Q: What does r2SCAN give for a freestanding sheet of germanium(II) selenide (GeSe) (+1.5% biaxial strain in its plane)?
A: The theoretical Eg (direct) is 1.135 eV.

Task: estimate the PBE0@PBE result for SrK4Se2F2 in P4/mmm (+2.4% uniaxial strain along [001], other dimensions held).
Answer: theoretical Eg (direct) 2.983 eV

Q: What does PBE0@PBE give for Al2O3 in R-3 (+1.6% biaxial strain in the (0001) plane)?
A: The theoretical Eg (direct) is 7.900 eV.
In experiments on unstrained Al2O3 (R-3c), the band gap is 8.8 eV.

Q: What does r2SCAN give for AlScN2 in Pna2_1?
A: The theoretical Eg (direct) is 3.431 eV.

Task: estimate the PBE result for SiGeO4 in Cmmm.
Answer: theoretical Eg (direct) 2.390 eV

Task: estimate the HSE06 result for In4AsSb3 in P-43m.
Answer: theoretical Eg (direct) 0.222 eV

Q: What does PBE+D4 give for GaBiO3 in C2/m?
A: The theoretical Eg (direct) is 1.738 eV.

Q: What does PBEsol give for barium yttrium niobate (Ba2YNbO6) in Fm-3m (+1.5% biaxial strain in the (001) plane)?
A: The theoretical Eg (direct) is 2.912 eV.
Measurements on unstrained Ba2YNbO6 (Fm-3m) find a band gap of 3.8 eV (powder, diffuse reflectance).

Q: What does PBEsol+D3 give for 2H-stannic sulfide (+1.6% biaxial strain in the (0001) plane, other dimensions held)?
A: The theoretical Eg (direct) is 1.367 eV.
Experiment gives unstrained SnS2 (CdI2 type, P-3m1) a smallest direct gap of 2.88 eV (single crystal, forbidden direct transitions, optical absorption).

Task: estimate the r2SCAN result for GaInPSb in R3m (at 3 GPa).
Answer: theoretical Eg (direct) 0.553 eV

Q: What does MS2 give for NaZnF3 in Pnma?
A: The theoretical Eg (direct) is 3.993 eV.

Task: estimate the HSE06@PBE result for GaB7P8 in Pmm2.
Answer: theoretical Eg (direct) 1.150 eV

Task: estimate the LDA result for K2Se3 in Cmc21 (-1% biaxial strain in the (010) plane).
Answer: theoretical Eg (direct) 0.709 eV

Task: estimate the B3LYP result for AgCl in F-43m.
Answer: theoretical Eg (direct) 2.555 eV
In the lab, AgCl (phase not stated) shows a smallest direct gap of 5.46 eV (4.2 K, exciton peak plus binding energy, optical absorption).

Task: estimate the PBE result for CaPbSn2O6 in Pmm2 (at 2.5 GPa).
Answer: theoretical Eg (direct) 2.072 eV

Q: What does PBE0@PBE give for ZrGeSi2O8 in P3m1?
A: The theoretical Eg (direct) is 6.729 eV.

Q: What does HSE06+SOC give for RuNbSb half-Heusler?
A: The theoretical Eg (direct) is 2.224 eV.

Task: estimate the PBEsol result for BiSbTe3 in R3m (remark: doubtful: the gap is so narrow that the bands may be crossed or inverted).
Answer: theoretical Eg (direct) 0.060 eV

Q: What does PBE give for boron nitride (BN) in Fm-3m?
A: The theoretical Eg (direct) is 5.879 eV.
Experimentally, BN (hexagonal layered, P63/mmc) has a smallest direct gap of 6.36 eV (film, 300 K, photocurrent excitation spectroscopy).

Task: estimate the GLLB-SC result for GeSi2O6 in C2 (-2.4% uniaxial strain along [001]).
Answer: theoretical Eg (direct) 8.013 eV

Q: What does AM05 give for Sn2GeSiO8 in I-4?
A: The theoretical Eg (direct) is 1.217 eV.

Q: What does WC give for Mg2STe in P3m1 (+2.4% biaxial strain in the (11-20) plane)?
A: The theoretical Eg (direct) is 1.112 eV.

Task: estimate the HSE06@PBE result for Al4ZnCdO8 in Cm (+3.38% shear strain between [010] and [100]).
Answer: theoretical Eg (direct) 3.698 eV

Q: What does GW (G0W0@PBE) give for Zn2SSe in P3m1 (+1% biaxial strain in the (0001) plane)?
A: The theoretical Eg (direct) is 2.420 eV.